Simulation summary

| crystal | space group | system | experiment | functional | remark | result |
|---|---|---|---|---|---|---|
| HfCo6Ge4Si2 | P-6m2 | -2% biaxial strain in the (11-20) plane | - | MACE-MPA-0 (machine-learned potential) | - | E(ε) − E(0) 13.55 meV per atom; mean in-plane normal stress in the tension-positive convention -8.721 GPa |
| t-HfO₂ | - | - | HfO2 (monoclinic, P21/c): smallest direct gap 5.61 eV (powder, 300 K, diffuse reflectance) | AM05 | - | computed smallest direct gap 4.726 eV |
| cubic V | #229 | at 3 GPa | V (Im-3m) at ambient pressure: volume 13.88 Å³/atom (diffraction) | RPBE | - | volume 14 Å3/atom |
| hexagonal DyAuSn | #186 | - | - | DFT (PBEsol) | - | magnetic moment 1.6 Bohr magnetons per atom |
| orthorhombic GaInZr₂N₄ | #65 | - | - | PET-OMat-S (machine-learned potential) | - | heat of formation -0.7 eV per atom |
| rock-salt NbC | #225 | -4.5% biaxial strain in the (111) plane | - | DFT (PBEsol) | - | DOS near E_F (about ±0.2 eV) 0.346 states/eV per atom; Fermi-surface average of v_F 8.350 10⁵ m/s; E(ε) − E(0) 91.49 meV per atom; mean in-plane normal stress in the tension-positive convention -31.67 GPa |
| rhombohedral Ga₇N₂As₅ | #160 | - | - | DFT (PBE) | - | heat of formation -0.1 eV per atom |
| orthorhombic CaCuOS | #47 | - | - | PBE+U | doubtful | DOS near E_F (about ±0.2 eV) 0.286 states/eV per atom |
| tetragonal Ba₄BiSb | #107 | - | - | DFT (PBEsol) | - | volume 42 Å3/atom |
| orthorhombic Co₂Si | - | spins ferromagnetic | Co2Si (Pnma): formation enthalpy -115.4 kJ/mol | DFT (PBE) | doubtful | heat of formation -0.5 eV per atom |
| LuNbO2Se2 | P-4m2 | at 2 GPa | - | DFT-LDA | - | volume 18 Å3/atom |
| hexagonal TiNbC₂ | #187 | - | - | DFT (PBE) | - | heat of formation -0.2 eV per atom |
| rhombohedral Al₄C₂Ge | #160 | - | - | PET-MAD-S 1.6 (machine-learned potential) | without LO-TO splitting | highest optical phonon frequency at Γ 831 cm-1 |
| Ge9Si | I-4m2 | +2.25% shear strain between [001] and [110] | - | r2SCAN meta-GGA | - | computed smallest direct gap 0.563 eV |
| triclinic Cs₂K₂Co₃O₅ | #2 | - | - | PBE+U | - | heat of formation -1.3 eV per atom |
| orthorhombic LaZn₂Pt₃ | #65 | +1.6% uniaxial strain along [010], other dimensions held | - | DFT (PBE) | - | E(ε) − E(0) 2.516 meV per atom; uniaxial stress (+ tensile, − compressive) 2.587 GPa |
| monoclinic SnMoTe₄ | #10 | - | - | rev-vdW-DF2 | - | average Te-site bond length (3 nearest neighbors) 2.889 angstrom |
| InGa3O6 | Cm | - | (In0.25Ga0.75)2O3 (alloy): band gap 4.55 eV (film) | HSE06@PBE | - | computed E_gap 3.3 eV |
| cubic KBiTi₂O₆ | #225 | at 2 GPa | - | revPBE | - | CBM effective mass 0.29 m0 |
| monoclinic Sc₂AlN₃ | #12 | - | - | r2SCAN meta-GGA | - | heat of formation -1.8 eV per atom |
| SrMg2N2 | P4mm | -0.5% uniaxial strain along [100] | - | B3LYP | - | computed E_gap 2.7 eV |
| rhombohedral InGaSe₂ | #160 | - | - | DFT-LDA | doubtful: the gap is so narrow that the bands may be crossed or inverted | computed smallest direct gap 0.140 eV |
| HfZrS3Se | P3m1 | - | - | PBE+D3(BJ) | without LO-TO splitting | highest optical phonon frequency at Γ 331 cm-1 |
| rock-salt CsH | Fm-3m | - | - | DFT (PBEsol) | without LO-TO splitting | highest optical phonon frequency at Γ 402 cm-1 |